Computed values

At the DFT (PBEsol) level, PtIrW2 in Cmmm shows a wavenumber of the lowest-lying optical phonon at the Brillouin zone centre (negative if imaginary) of 82.76 cm^-1, an electron-phonon coupling strength λ of 0.502 and a mean free path of electrons at 300 K of 8.251 nm.
At the r2SCAN+SOC level, CaGe in Cmcm shows a mean atomic volume of 24.6 Å^3/atom.
According to DFT (PBEsol), NiTi6As2 in P-62m (remark: without LO-TO splitting) has a highest-frequency Γ mode without LO–TO splitting of 307 cm^-1.
According to HSE06+D3, Ga2TeSe in P-6m2 (uniaxial strain ∥ [11-20]: +2.4%) has a mean atomic volume of 28.1 Å^3/atom.
At the Stillinger-Weber (force field) level, Zn2Cd3Se2Te3 in R3m (biaxially strained by -0.75% in the (0001) plane) (remark: without LO-TO splitting) shows a highest-frequency Γ mode without LO–TO splitting of 295 cm^-1.
According to PET-OMat-S (machine-learned potential), β-BiAsO4 (biaxially strained by -1.5% in the (110) plane) has a mean atomic volume of 12.9 Å^3/atom. Measurements on unstrained BiAsO4 (I41/a) find a volume of 12.58 Å³/atom (diffraction).
At the GFN1-xTB (tight binding) level, zinc-blende SiGe in F-43m (shear strain of +2.4% between the [001] and [110] directions) shows a wavenumber of the lowest-lying optical phonon at the Brillouin zone centre (negative if imaginary) of 326.2 cm^-1.
At the PBEsol+DMFT level, Mn2SrF6 in P-31m shows a largest screened d-shell local moment in the paramagnetic phase of 4.917 μB and an instantaneous d-shell moment (maximum over sites) of 4.925 μB.
At the HSE06 hybrid DFT level, NbTiGe4 in F222 shows an average DOS within approximately ±0.2 eV of the Fermi level of 0.268 states/eV per atom, a Voigt–Reuss–Hill shear modulus of 106.3 GPa, a Young's modulus (Voigt–Reuss–Hill average) of 255.6 GPa, a VRH Poisson's ratio of 0.202, a polycrystalline longitudinal sound velocity of 6.145 km/s and a polycrystalline transverse sound velocity of 3.754 km/s.
At the PET-OMAD-S (machine-learned potential) level, CoCN2 in P6_3/mmc (remark: without LO-TO splitting) shows a highest-frequency Γ mode without LO–TO splitting of 1904 cm^-1.
At the DFT (PBEsol) level, GeSi4C5 in I-4m2 shows an elastic Debye temperature θD of 1019 K.
According to DFT (PBEsol), ZnRuCs2C6N6 in Fm-3m (remark: without LO-TO splitting) has a highest-frequency Γ mode without LO–TO splitting of 2195 cm^-1.
According to DFT (PBEsol), ZnCdMg2S4 in Cm has a conduction-band effective mass of 0.21 mₑ.
At the BEEF-vdW level, Tl3Fe in P4_2/mnm shows an average DOS within approximately ±0.4 eV of the Fermi level of 0.659 states/eV per atom, a spin polarization P close to the Fermi level of -17.52 % and a max. atomic spin moment ms of 2.664 μB.
At the optB86b-vdW level, InSi in Cmcm shows a mean atomic volume of 22.3 Å^3/atom.
At the r2SCAN meta-GGA level, Hf3Sr2S8 in C2/m (P = 2 GPa) shows a static dielectric constant of 16.9.